{"formula": "rock-salt CsF", "sg": "Fm-3m", "measured": "volume = 27.11 Å³/atom (diffraction)", "xc": "vdW-DF-cx", "volume [Å³ per atom]": 26.9}
{"formula": "cubic ZnS2", "sg": "Pa-3", "case": "r²SCAN-relaxed geometry", "xc": "r2SCAN0", "calculated least direct gap [eV]": 3.76}
{"formula": "orthorhombic LuCoC2", "sg": "Amm2", "xc": "AM05", "net moment [μB per atom]": 0.00}
{"formula": "hexagonal TaSi2", "measured": "volume = 14.47 Å³/atom (diffraction)", "xc": "revTPSS", "volume [Å³ per atom]": 14.2}
{"formula": "cubic perovskite CsCaCl3", "measured": "a = 5.399 Å (cubic perovskite, 260 K, neutron powder diffraction)", "xc": "BLYP", "lattice constant a [Å]": 5.550}
{"formula": "orthorhombic Ba2BiInSe5", "sg": "Cmc21", "xc": "r2SCAN+rVV10, corrected for spin-orbit coupling", "energy of formation [eV per atom]": -1.42}
{"formula": "B1 FeO", "measured": "volume = 10.12 Å³/atom (298 K, diffraction)", "xc": "vdW-DF2", "volume [Å³ per atom]": 10.6}
{"formula": "BaCuB2O5", "sg": "C2", "measured": "a = 6.485, b = 9.165, c = 3.971 Å (on the paper's own axes)", "xc": "r2SCAN0", "lattice constant a [Å]": 6.461, "lattice constant b [Å]": 9.133, "lattice constant c [Å]": 3.985, "cell angle β [degrees]": 96.09}
{"formula": "cubic NaBrO3", "sg": "P213", "measured": "static permittivity = 5.96 (NaClO3 structure, single crystal, 298 K)", "xc": "HSE06", "static permittivity": 5.9}
{"formula": "tetragonal Cs5P5Se12", "sg": "P-4", "case": "geometry optimized at the r²SCAN+rVV10 level", "measured": "optical gap = 2.17 eV (approximate absorption edge)", "xc": "r2SCAN0", "calculated band gap [eV]": 3.03}
{"formula": "wolframite-type MgWO4", "sg": "P2/c", "xc": "vdW-DF2", "isotropic shear modulus [GPa]": 55.3, "isotropic Young's modulus [GPa]": 145, "isotropic Poisson's ratio": 0.314, "elastic constant C11 [GPa]": 206, "elastic constant C12 [GPa]": 84.4, "elastic constant C13 [GPa]": 88.1}
{"formula": "orthorhombic AgVO2(IO3)2", "sg": "Pccn", "xc": "PBE+U", "calculated band gap [eV]": 1.38}
{"formula": "hexagonal Zr5Ge3", "sg": "P63/mcm", "xc": "optB86b-vdW", "energy of formation [eV per atom]": -0.84}
{"formula": "B2 HoRh", "measured": "formation enthalpy = -174 kJ/mol (298 K, high temperature calorimetry)", "xc": "PBE+D3", "energy of formation [eV per atom]": -0.89}
{"formula": "Li2EuGeS4", "sg": "I-42m", "xc": "optB88-vdW", "volume [Å³ per atom]": 20.5}
{"formula": "PbCl2-type ThS2", "xc": "HSE06, corrected for spin-orbit coupling", "calculated band gap [eV]": 1.67}